GdMnSi (P4/nmm): calculated and measured properties

Net moment. Calculations give 3.054 μB/atom with PBEsol+SOC, 3.108 μB/atom with TM, 2.62 μB/atom with r2SCAN, 1.777 μB/atom with PBE, 3.211 μB/atom with r2SCAN+SOC, 3.072 μB/atom with PBEsol and 3.104 μB/atom with BEEF-vdW. Experiment gives 1.667 μB (saturation moment per atom, magnetisation) and 1.7 μB (saturation moment per atom, PbFCl type, 77 K, magnetisation).

Lattice constant c. Calculations give 7.059 Å with PBEsol. In the lab it is 7.18 Å (powder diffraction).

Lattice constant a. Calculations give 3.903 Å with PBEsol. Measurements give 4.016 Å (polycrystal, powder X-ray diffraction), 4.009 Å (powder X-ray diffraction) and 4.018 Å (powder diffraction).